{"formula": "TiO2", "sg": "Fd-3m", "xc": "PET-OMat-S (machine-learned potential)", "energy difference ΔE with respect to the P6222 phase [meV atom⁻¹]": -14.16}
{"formula": "LaMnF6", "sg": "P42/mcm", "xc": "r²SCAN", "magnetization M [Bohr magnetons per atom]": 0.50}
{"formula": "KLiTa₂O₆", "sg": "R3", "case": "-0.75% biaxial strain in the (0001) plane", "xc": "GGA-PBEsol", "relative change in the (0001) interplanar spacing [%]": 0.265}
{"formula": "LaYSc₂O₆", "sg": "P3m1", "xc": "GGA-PBEsol", "calculated smallest direct gap [eV]": 3.384}
{"formula": "Al₂SeS", "sg": "P6̄m2", "xc": "HSE06@PBE", "calculated electronic band gap [eV]": 1.94}
{"formula": "MgZn₂O₃", "sg": "P6₃mc", "xc": "HSE06@PBE", "calculated smallest direct gap [eV]": 3.065, "experiment": "MgZn2O3 (alloy, P63mc): band gap = 3.99 eV (film, optical transmission)"}
{"formula": "InGaSe₃", "sg": "C2/m", "xc": "GGA-PBEsol", "mean atomic volume [Å^3/atom]": 24.4}
{"formula": "CsTlIBr", "sg": "P4/mmm", "xc": "PET-MAD-S 1.6 (machine-learned potential)", "frequency of the lowest Γ-point optical mode (negative values denote imaginary frequencies) [1/cm]": -41.76}
{"formula": "pyrite-type RuSe₂", "xc": "GGA-PBE", "calculated density [g/cm^3]": 7.970, "mean nearest-neighbor separation [angstrom]": 2.495, "a [angstrom]": 5.999, "mean distance d_avg of the 4 nearest atoms from the Se site [angstrom]": 2.499, "experiment": "density = 8.25 g/cm³ (pyrite), a = 5.93 Å (C2 (pyrite type), diffraction)"}
{"formula": "Zn₃S₂Se", "sg": "P3m1", "case": "+2.4% biaxial strain in the (0001) plane", "xc": "GGA-PBEsol", "static dielectric constant ε0": 10.0}
{"formula": "Cr₆BPb₅C", "sg": "Amm2", "xc": "GGA-PBE", "a [angstrom]": 5.541, "unit cell dimension b [angstrom]": 12.04, "c-axis length [angstrom]": 6.938}
{"formula": "MgZn₅O₆", "sg": "R3", "xc": "MACE-MPA-0 (machine-learned potential)", "remark": "without LO-TO splitting", "maximum zone-center phonon frequency (no LO-TO splitting) [1/cm]": 506}